{"compound": "rock-salt GaN", "space_group": "Fm-3m", "method": "HSE06 hybrid DFT", "V/N [A^3/atom]": 9.3, "lab value": "GaN (P63mc): volume 11.52 Å³/atom (diffraction)"}
{"compound": "cubic BeTe (beryllium telluride)", "space_group": "F-43m", "method": "r²SCAN+rVV10", "V/N [A^3/atom]": 22.5}